Computed values

Task: estimate the DFT (PBE) result for antifluorite Li2Te [Fm-3m] (at 1 GPa).
Answer: calculated direct band gap 3.313 eV

Task: estimate the RPBE result for KScTi2O6 [Amm2].
Answer: calculated direct band gap 3.182 eV

Task: estimate the DFT (PBE) result for TaPO [C2/m] (remark: doubtful: it includes the strain energy of another functional's geometry).
Answer: enthalpy of formation -1.34 eV atom⁻¹

Task: estimate the PBE+D3 result for CuAu-I ordered InGaAs2 [P-4m2].
Answer: enthalpy of formation -0.29 eV atom⁻¹

Q: What does HSE06 hybrid DFT give for LaBiFe2O6 [R3] (+1.6% biaxial strain in the (0001) plane)?
A: The largest local spin magnetic moment μ_spin is 4.060 Bohr magnetons.

Task: estimate the DFT (PBE) result for LaYAl2O6 [R32] ((10-10)-plane biaxial strain: +0.75%) (remark: doubtful: the cells may differ in a second way, such as a distortion that only some of them made, so their differences needn't come from the stated change).
Answer: calculated direct band gap 4.285 eV

Q: What does GFN1-xTB (tight binding) give for AlB7N8 [Cmm2] (under uniaxial strain of -0.5% in the [100] direction)?
A: The volume per atom is 10.2 Å³ per atom.

Experiment gives SnO2 (P42/mnm) a = 4.738, c = 3.187 Å (tetragonal) and a density of 6.99 g/cm³ (cassiterite, pure material).
Q: What does DFT (PBEsol) give for rutile tin dioxide?
A: The unit cell dimension a is 4.762 Å, the c-axis length is 3.206 Å, the ρ_calc is 6.886 g/cm³, the mean nearest-neighbor separation is 2.062 Å, the shortest center-to-vertex distance in the O coordination polyhedron is 2.062 Å and the d_max from O to its first coordination shell is 2.067 Å.

Q: What does LAK give for Mn2AlNbS6 [R3]?
A: The density of states within about 0.2 eV of the Fermi energy is 0.549 states/eV per atom, the degree of spin polarisation around E_F is 44.55 % and the largest local spin magnetic moment μ_spin is 4.197 Bohr magnetons.

Q: What does WC give for a 2D form of gold(I) chloride (AuCl) (isotropic in-plane strain of +1%)?
A: The average electron effective mass is 3.03 m_e.

Task: estimate the DFT-LDA result for Ga2SbAs [P3m1].
Answer: volume per atom 25.0 Å³ per atom

Q: What does r2SCAN meta-GGA give for SnGeSeTe [P4mm]?
A: The hole effective mass m_h* harmonically averaged over directions is 0.104 m_e.

Q: What does DFT (PBEsol) give for InScMn2O6 [P-3m1]?
A: The volume per atom is 11.2 Å³ per atom.

Task: estimate the HSE03 result for PbGeZrTiO6 [Pmm2].
Answer: calculated direct band gap 3.834 eV

Q: What does DFT (PBE) give for a 2D form of ZrSnTe4 (isotropic in-plane strain of -0.8%)?
A: The density of states within about 0.2 eV of the Fermi energy is 0.338 states/eV per atom, the strain energy E_s is 1.041 meV per atom and the mean normal membrane stress (tension positive) is -0.446 N/m.

Task: estimate the PET-OMat-S (machine-learned potential) result for Pb2FeNbO6 [P4/mmm] (+1.5% [001]/[100] shear strain).
Answer: strain energy E_s 0.490 meV per atom and tangential stress 0.867 GPa

Q: What does PBE+D3(BJ) give for InAlPSb [P3m1]?
A: The B_0 is 58 GPa.

Task: estimate the DFT (PBE) result for HfNbVSi6 [P2].
Answer: density of states within about 0.2 eV of the Fermi energy 0.277 states/eV per atom

Q: What does r2SCAN meta-GGA give for a 2D form of H4MgCdO4 (isotropic in-plane strain of +4%)?
A: The strain energy E_s is 13.80 meV per atom and the mean normal membrane stress (tension positive) is 2.937 N/m.

Task: estimate the AM05 result for CdZnF4 [Cmmm] (under uniaxial strain of -2% in the [100] direction).
Answer: calculated E_gap 3.23 eV

Task: estimate the mBJ result for CsMoIn2F6 [Fm-3m].
Answer: largest local spin magnetic moment μ_spin 2.675 Bohr magnetons

Experiment gives CuNbO3 (C2/m) a volume of 13.54 Å³/atom (diffraction).
Q: What does DFT (PBEsol) give for CuNbO3 [R-3c]?
A: The volume per atom is 10.9 Å³ per atom.

In the lab, Co (Im-3m) shows a saturation moment per atom of 1.41 μB (bcc).
Task: estimate the DFT-LDA result for cobalt (Co) [Im-3m].
Answer: net magnetization 1.61 μB/atom

Q: What does r2SCAN meta-GGA give for Sn2ZrTiO6 [Fm-3m] (on the lattice of Pb2ZrTiO6)?
A: The mean nearest-neighbor separation is 2.154 Å and the mean bond length between the Sn site and its 12 nearest neighbours is 2.862 Å.